Simulation summary

At the HSE level, Pb16PdZr15O48 (space group R3, rhombohedral) shows a net magnetic moment μ of 0.00 μB/atom.
At the GGA-PBEsol level, Sc14Sn4B18N3 (space group P-3m1, trigonal) shows a modulus of rigidity (G) of 124 GPa and an elastic modulus (E) of 292 GPa.
In experiments on BaF2 (Fm-3m), the smallest direct gap is 11.0 eV (far-UV reflectance). At the HSE level, BaF2 (space group P4/nmm) shows a calculated minimum direct band gap of 8.43 eV.
At the r²SCAN level, Zr2TiAl3 (space group R-3m, rhombohedral) shows a mean atomic volume of 18.4 Å³/atom.